Crystal	Space group	Case	Method	Result	observed
rhombohedral Ga2Al3N3P2	No. 160	Ge_P (next to 1 Al and 3 Ga), 1 in 8	r2SCAN	lattice parameter a 3.386 Å; c 43.05 Å; average of the 4 shortest interatomic distances from the doping site 2.336 Å; ΔV/V (per-atom volumes) 0.263 %	-
tetragonal Ag2CuVTe4	No. 111	-	r2SCAN	lattice parameter a 6.356 Å; c 5.979 Å; calculated density 5.779 g/cm^3; average nearest-neighbor distance 2.593 Å; average distance d_avg from Cu to the 4 nearest atoms 2.537 Å	-
monoclinic Sr2HfTiO6	No. 12	-	r2SCAN	lattice parameter a 9.775 Å; unit cell dimension b 5.653 Å; c 5.680 Å	-
B2 CoGa	No. 221	Hf_Co, 1 in 16	PBEsol	lattice parameter a 2.879 Å; average of the 8 shortest interatomic distances from the doping site 2.657 Å; ΔV/V (per-atom volumes) 4.159 %	-
hexagonal TiCoAl	No. 189	-	r2SCAN	lattice parameter a 6.888 Å; c 2.978 Å; calculated density 5.445 g/cm^3; average nearest-neighbor distance 2.486 Å; shortest interatomic distance 2.383 Å	-
β-BaZrF6	-	-	PBEsol	lattice parameter a 7.608 Å; unit cell dimension b 11.35 Å; c 5.492 Å	a = 7.681, b = 11.357, c = 5.511 Å (293 K, diffraction, on the paper's own axes)
triclinic Pb3Te2Br2	No. 2	-	r2SCAN	lattice parameter a 4.580 Å; unit cell dimension b 7.920 Å; c 7.956 Å; calculated density 6.418 g/cm^3; average nearest-neighbor distance 3.083 Å; average distance d_avg from Te to the 5 nearest atoms 3.203 Å	-
rhombohedral Ba6RhPd2Au	No. 146	Mn_Rh, 1 in 4	r2SCAN	lattice parameter a 7.999 Å; c 21.48 Å; average of the 7 shortest interatomic distances from the doping site 3.297 Å; ΔV/V (per-atom volumes) 1.438 %	-
rhombohedral KZn2BO3Br2	No. 155	-	r2SCAN	lattice parameter a 4.967 Å; c 28.37 Å	a = 4.962, c = 28.199 Å (293 K, X-ray diffraction)
trigonal CaYNi2As2	No. 164	Sb_As, 25% Sb	r2SCAN	lattice parameter a 4.075 Å; c 8.147 Å; average of the 3 shortest interatomic distances from the doping site 2.381 Å; ΔV/V (per-atom volumes) 4.371 %	-
orthorhombic ordered Sr0.375Ca0.625	No. 65	-	r2SCAN	lattice parameter a 11.46 Å; unit cell dimension b 11.52 Å; c 5.811 Å	-
TiIr4Zn2Ga	P4/mmm	Hf substituting for Ti, 1 in 4	r2SCAN	lattice parameter a 4.283 Å; c 6.100 Å; average of the 8 shortest interatomic distances from the doping site 2.693 Å; ΔV/V (per-atom volumes) 1.222 %	-